Computed values

According to r2SCAN meta-GGA, infinite-layer CuO<sub>2</sub>Sr (uniaxially strained by +2.4% along [110]) has a phonon-limited resistivity at 300 K of 13 μΩ cm.
According to HSE06 hybrid DFT, rhombohedral C<sub>3</sub>Nb<sub>5</sub>Ti (R3, rhombohedral) has a volume of 14 Å³ per atom.
According to LAK, cubic AuNb<sub>6</sub>Rh (Pm-3, cubic) (remark: doubtful: it includes the strain energy of another functional's geometry) has a formation energy of -0.1 eV per atom.
According to HSE06 hybrid DFT, trigonal Pt<sub>2</sub>RhSn<sub>2</sub> (P-3m1, trigonal) has a computed band gap of 0.0 eV.
At the AM05 level, orthorhombic B<sub>2</sub>NiTi<sub>2</sub> (Cmmm, orthorhombic) (remark: doubtful: it includes the strain energy of another functional's geometry) shows a formation energy of -0.8 eV per atom.
According to HSE06 hybrid DFT, monoclinic As<sub>2</sub>BaBi (C2/m, monoclinic) has a computed smallest direct gap of 1.017 eV.
At the r2SCAN meta-GGA level, cubic perovskite GeO<sub>3</sub>Sr (at a pressure of 10 GPa) shows a computed smallest direct gap of 2.350 eV. In experiments on GeO3Sr (cubic perovskite, Pm-3m) at ambient pressure, the smallest direct gap is 3.5 eV.
According to PET-OMAD-S (machine-learned potential), hcp Ba (initially HCP) has a volume of 58 Å³ per atom. In the lab, Ba (Im-3m) shows a volume of 62.50 Å³/atom (5 K, diffraction).
At the PBEsol on HSE06 bands with spin–orbit coupling level, Ca2SSe (R-3m) (+1.5% uniaxial strain along [0001]) shows an electron mobility at 300 K (mean over directions) of 68.52 cm²/(V s), an electron mobility at 300 K (along the stress) of 68.34 cm²/(V s), an electron mobility at 300 K (across the stress, on average) of 68.61 cm²/(V s), a hole mobility at 300 K (mean over directions) of 38.41 cm²/(V s), a hole mobility at 300 K (along the stress) of 24.51 cm²/(V s) and a hole mobility at 300 K (across the stress, on average) of 45.36 cm²/(V s).
According to r2SCAN meta-GGA, rhombohedral Ba<sub>3</sub>Lu<sub>4</sub>O<sub>9</sub> (R32, rhombohedral) (under biaxial strain of +2% in the (0001) plane, other dimensions fixed) has a mean in-plane stress, positive in tension of 5.382 GPa.
According to r2SCAN meta-GGA, tetragonal Cd<sub>4</sub>S<sub>3</sub>Se (I4/mmm, tetragonal) has a density of 6.188 g/cm³, a mean distance to the nearest neighbour of 2.727 Å, a lattice constant a of 5.517 Å, a lattice constant c of 11.02 Å and a mean distance from the Cd site to its 6 nearest neighbours of 2.757 Å.
At the mBEEF level, HfPtGa (P-6m2) shows a density of states within about 0.2 eV of the Fermi level of 0.535 states/eV per atom and a mean Fermi velocity of 4.988 10⁵ m/s.
At the HSE06 hybrid DFT level, orthorhombic O<sub>4</sub>SiSn (C222<sub>1</sub>, orthorhombic) (remark: doubtful) shows a hole mass (harmonic mean over directions) of 4.204 m_e.
At the SCAN level, tetragonal Al<sub>2</sub>CS (I-42d, tetragonal) shows a computed smallest direct gap of 2.083 eV.
According to HSEsol+SOC, tetragonal GaNb<sub>4</sub>Si (I422, tetragonal) (in the Zr<sub>4</sub>GaSi lattice) has a computed band gap of 0.0 eV.
At the DFT (PBEsol) level, BaSrSi4 (F-43m) shows a computed band gap of 0.0 eV.
At the HSE06 hybrid DFT level, orthorhombic As<sub>2</sub>In<sub>5</sub>PSb<sub>2</sub> (Imm2, orthorhombic) (shear strain of +2.4% between the [100] and [001] directions) shows a computed smallest direct gap of 0.279 eV.
According to rMS-RPBEl, cubic perovskite BaNbO3 (Pm-3m) (at 10 GPa) has a volume of 13 Å³ per atom. Measurements on BaNbO3 (Pm-3m) at ambient pressure find a volume of 13.18 Å³/atom (diffraction).
At the DFT (PBEsol) level, rhombohedral RbRhTe<sub>2</sub> (R-3m, rhombohedral) shows a bulk modulus of 45 GPa.
According to MS2, trigonal Cu<sub>3</sub>Mg<sub>2</sub>Ni (P-3m1, trigonal) (in the NiCu<sub>3</sub>Al<sub>2</sub> lattice) has a density of states within about 0.2 eV of the Fermi level of 0.486 states/eV per atom.
According to DFT (PBEsol), orthorhombic C<sub>4</sub>MoNb<sub>2</sub>Ta (Pmmm, orthorhombic) (remark: without LO-TO splitting) has a highest zone-center phonon of 665 cm⁻¹.
According to HSE06 hybrid DFT, cubic Pt<sub>3</sub>W (Pm-3m, cubic) has a density of states within about 0.2 eV of the Fermi level of 1.263 states/eV per atom and a mean Fermi velocity of 3.262 10⁵ m/s.
At the HSE06 hybrid DFT level, LaCoO3 (Imma) (on the lattice of LaAlO3) (remark: doubtful) shows a computed smallest direct gap of 2.601 eV. As measured, unstrained LaCoO3 (R-3c) has a band gap of 0.3 eV.
According to DFT (PBEsol), rhombohedral Al<sub>3</sub>Y (R-3m, rhombohedral) has an elastic constant C33 of 175.6 GPa, an elastic constant C44 of 65.53 GPa, a Poisson's ratio (Hill average) of 0.181, a longitudinal speed of sound in a polycrystal of 6.760 km/s, a transverse speed of sound in a polycrystal of 4.220 km/s and an elastic Debye temperature of 520.7 K.